ZrSiO4 [F-43m, #216], at a pressure of 1.5 GPa by GW (G₀W₀@PBE) -> theoretical minimum direct energy gap 7.038 eV
wurtzite AlSb, +0.5% isotropic strain within the (11-20) plane by HSE06 -> theoretical minimum direct energy gap 1.474 eV [measured: unstrained AlSb (F-43m): smallest direct gap 2.22 eV]
Bi2Sb2Se3Te3 [Pm], -1.5% biaxial strain in the (001) plane by HSE06 -> theoretical minimum direct energy gap 0.523 eV
CdZn2Ga2O6 [R3m, #160] by HSE06 -> theoretical minimum direct energy gap 1.918 eV